Computed values

At the r²SCAN level, Ag6F12Pd (space group R-3, rhombohedral) shows a formation energy of -1.35 eV per atom.

At the r²SCAN level, Li4O4Ta (space group I4/m, tetragonal) shows a formation energy of -2.37 eV per atom.

According to r²SCAN, C18Mn13Y10 (space group I-43m, cubic) has a formation energy of -0.35 eV per atom.

At the r²SCAN level, AlO6TeY (space group P-31c, trigonal) shows a formation energy of -2.60 eV per atom.

According to r2SCAN+rVV10, Ge2S3Se (space group Cm, monoclinic) has a formation energy of -0.33 eV per atom.

At the r²SCAN level, AgRhS2 (space group P21/m) shows a formation energy of -0.47 eV per atom.

According to r2SCAN+U, delafossite CoO2Pd (space group R-3m, rhombohedral) has a formation energy of -1.00 eV per atom.

At the r2SCAN+U level, Cs2O13V5 (space group I4mm, tetragonal) shows a formation energy of -2.42 eV per atom.

According to r²SCAN, AuIrSe2 (space group R-3m, rhombohedral) has a formation energy of -0.28 eV per atom.

According to r2SCAN+U, CaNiO8Pt3 (space group R-3m, rhombohedral) has a formation energy of -1.25 eV per atom.

At the r²SCAN level, Ag6F12V (space group R-3, rhombohedral) shows a formation energy of -1.76 eV per atom.

According to r²SCAN, CeOs4P12 (space group Im-3, cubic) has a formation energy of -0.72 eV per atom.

According to r²SCAN, Cs2F6GaLi (space group P-3m1, trigonal) has a formation energy of -3.08 eV per atom.

At the r²SCAN level, IrZr (space group Cmcm, orthorhombic) shows a formation energy of -0.97 eV per atom.

According to r²SCAN, Cu3S8V4 (space group Cm, monoclinic) has a formation energy of -0.92 eV per atom.

According to r²SCAN, apatite Ca5FO12P3 has a formation energy of -3.26 eV per atom. When Ca5FO12P3 (P63/m) is measured, the formation enthalpy is -13744 kJ/mol for Ca10(PO4)6F2 (apatite, 298.15 K).

At the r2SCAN+U level, Cl2Cs2MnO6V2 (space group Cmm2, orthorhombic) shows a formation energy of -2.30 eV per atom.

According to r²SCAN, SrTiGeO5 (space group P21/c) has a formation energy of -2.86 eV per atom.

At the r2SCAN+rVV10 level, Ba2Ca2SbAsO (space group I4mm) shows a formation energy of -1.95 eV per atom.

At the r2SCAN+rVV10 level, Ba2S2Te2Zr (space group I4/mmm, tetragonal) shows a formation energy of -2.05 eV per atom.

At the r2SCAN+U level, Na2Ni3(PO4)2(OH)2 (space group C2/m) shows a formation energy of -1.94 eV per atom.

According to r²SCAN, Ba2In2O5 (space group C2/c, monoclinic) has a formation energy of -2.29 eV per atom.

At the r²SCAN level, SnP2O7 (space group P-1) shows a formation energy of -2.24 eV per atom.

According to r2SCAN+rVV10, demicheleite-(I) (BiIS) has a formation energy of -0.50 eV per atom. Experimentally, BiIS (Pnma) has a formation enthalpy of -120 kJ/mol (at 298 K, by electromotive force measurements).

According to r²SCAN, AgF3Zn (space group R-3c, rhombohedral) has a formation energy of -2.03 eV per atom.

According to r²SCAN, double perovskite La2NaO6Ru has a formation energy of -2.65 eV per atom.

According to r2SCAN+rVV10, Ta2Te (space group P4/nmm, tetragonal) has a formation energy of -0.26 eV per atom.

According to r²SCAN, ClNa3O4W (space group P4/nmm, tetragonal) has a formation energy of -2.28 eV per atom.

At the r²SCAN level, AlBaH5 (space group Pna21, orthorhombic) shows a formation energy of -0.44 eV per atom.

At the r2SCAN+rVV10 level, Ba2Bi2Mn2O (space group P63/mmc, hexagonal) shows a formation energy of -1.27 eV per atom.

According to r2SCAN+U, Cr2MoO6 (space group P42/mnm) has a formation energy of -2.17 eV per atom.

According to r2SCAN+U, perovskite CrNdO3 has a formation energy of -3.16 eV per atom.